At the HSE level, RaBaCuScO3Te in P4/nmm shows a theoretical Eg of 2.14 eV. Measurements on Tl3TaS4 (I-43m) find a band gap of 2.6 eV. At the r²SCAN level, Tl3TaS4 in I-43m shows a theoretical Eg of 2.88 eV. According to r²SCAN, ThTaN3 in Pm-3m has a theoretical Eg of 0.40 eV. At the B3LYP level, Ca27PdC26Se9 in P3m1 shows a theoretical Eg of 1.82 eV. At the r2SCAN+rVV10 level, LiSr2SbTe in P63/mmc shows a theoretical Eg of 1.42 eV. At the HSE level, Sr2Ir3O8 in C2/m shows a theoretical Eg of 1.43 eV. At the DD-RSH-CAM with spin-orbit coupling level, GeOsSe in P21/c shows a theoretical Eg of 1.04 eV. At the HSE level, MgHfSi2O7 in Imma shows a theoretical Eg of 5.12 eV. When CaSnN2 (R-3m) is measured, the band gap is 2.3 eV (UV-vis diffuse reflectance). According to HSE, CaSnN2 in P63/mmc has a theoretical Eg of 2.85 eV. At the HSE level, green phase BaY2CuO5 shows a theoretical Eg of 3.78 eV. According to G0W0 with spin-orbit coupling, ZnSeO4 in Pnma has a theoretical Eg of 5.41 eV. At the DD-RSH-CAM with spin-orbit coupling level, elpasolite Cs2NaLuCl6 shows a theoretical Eg of 9.02 eV. At the r2SCAN+rVV10 level, KY2Bi20Cu12O24Se10 in P4mm shows a theoretical Eg of 0.00 eV. At the HSE level, CaTi2O5 in P21 shows a theoretical Eg of 3.53 eV. According to HSE, AgAlF6 in R-3 has a theoretical Eg of 2.89 eV. According to G0W0 with spin-orbit coupling, ordered ScGa0.5Al0.5Te3 in Pmn21 has a theoretical Eg of 1.65 eV.